First-principles data

We ran MEAM (force field) on bcc Fe (Im-3m) (+2% biaxial strain in the (001) plane) and found that its V/N is 12 Å³ per atom. Experiment gives unstrained Fe (Im-3m) a volume of 11.76 Å³/atom (298 K, diffraction).
When Ti2CrN3 (P-3m1) is calculated with PET-OMat-S (machine-learned potential), the V/N is 9 Å³ per atom.